DFT results

1. monoclinic ordered TiGe0.5Si1.5 (space group No. 5), (100) face, 4.2 Å thick: GGA-PBEsol WF 4.29 eV
2. Mg3Cd, (111) film, about 8 Å thick, with Bi for the outermost Cd: revPBE WF 3.51 eV
3. Re2Ni4GaAl (space group C2/m), (100) surface, 3.5 Å film: GGA-PBEsol WF 4.77 eV
4. orthorhombic IrPdGe2 (space group No. 26), (010) face, 12.4 Å thick: GGA-PBEsol WF 4.46 eV
5. 1T-TiTe2 (space group P-3m1), sheet, 1 layer: PBE+D3(BJ) WF 4.77 eV; vs measured: TiTe2 (1T-CdI2 type, P-3m1): work function = 5.5 eV ((001) face, very-low-energy electron diffraction)
6. B2 CoFe, (110) face, 12.1 Å thick: revPBE WF 4.39 eV
7. orthorhombic HfZrN (space group No. 31), (100) face, 6.6 Å thick: GGA-PBE WF 3.14 eV
8. tetragonal Co2HfSi2 (space group No. 139), (100) face, 5.6 Å thick: GGA-PBE WF 4.53 eV
9. L12 TaCo3, (111) face, 4.1 Å thick: GGA-PBEsol WF 4.87 eV
10. 3R-NbS2, two-dimensional crystal, 1 monolayer: DFT-LDA WF 6.41 eV
11. NiSi2 (space group P-3m1), (11-20) surface, 4.3 Å film: GGA-PBEsol WF 4.71 eV; vs measured: NiSi2 (Fm-3m): work function = 5.03 eV
12. In2AsBi, selenium dopant on an arsenic site in a sheet, with 25% selenium: r²SCAN+rVV10 (remark: doubtful) WF 4.25 eV
13. tetragonal LaMn2Ge2 (space group No. 139), (101) face, 11.3 Å thick: GGA-PBEsol WF 4.54 eV
14. CoAl (space group R-3m), (10-10) surface, 5.5 Å film: GGA-PBE WF 4.23 eV
15. CrB-type YbSi, (001) face, 11.5 Å thick: GGA-PBEsol WF 3.52 eV
16. Pt2Mo-type MoNi2, (001) face, 7.6 Å thick: GGA-PBE WF 5.15 eV
17. monoclinic PdNiSi2 (space group No. 11), (010) face, 5.1 Å thick: GGA-PBEsol WF 4.62 eV
18. Pt2GeSi (space group Pmc21), (010) surface, 11.9 Å film: r2SCAN meta-GGA WF 4.67 eV
19. orthorhombic ordered W0.5Mo0.5 (space group No. 65), (010) face, 8.9 Å thick: WC WF 4.85 eV
20. monoclinic TiSnSe4 (space group No. 10), two-dimensional crystal, 1 monolayer: PBE+D3(BJ) WF 5.64 eV
21. monoclinic V2W3 (space group No. 12), (110) face, 4.1 Å thick: optB88-vdW WF 4.12 eV
22. LaNiC2 (space group Amm2), (010) surface, 6.9 Å film: GGA-PBE WF 3.45 eV
23. Cu2SO, sheet: GGA-PBEsol WF 5.18 eV
24. tetragonal WGeSi (space group No. 107), (110) face, 9.2 Å thick: rev-vdW-DF2 WF 4.67 eV
25. orthorhombic Nb6AsP5 (space group No. 44), (010) face, 10.1 Å thick: GGA-PBE WF 4.67 eV
26. WMoTe4, Ta substituting for Mo in a sheet, 25% Ta: GGA-PBE WF 4.63 eV
27. rhombohedral SiTiN2 (space group No. 166), (11-20) face, 5.6 Å thick: GGA-PBEsol WF 4.14 eV
28. tetragonal TaAs (space group No. 109), (100) face, 8.7 Å thick: GGA-PBEsol WF 4.83 eV
29. BiSbSeTe2, cadmium dopant on a bismuth site in a sheet, 1 out of 4: DFT-LDA (remark: doubtful) WF 5.27 eV
30. tetragonal HfZrCN (space group No. 123), (110) face, 9.2 Å thick: GGA-PBE WF 2.99 eV
31. tetragonal NbGeSb (space group No. 129), (100) face, 9.2 Å thick: GGA-PBEsol WF 4.43 eV
32. Sn3H, two-dimensional crystal, H → Cl in the outermost H layer: GGA-PBEsol WF 6.10 eV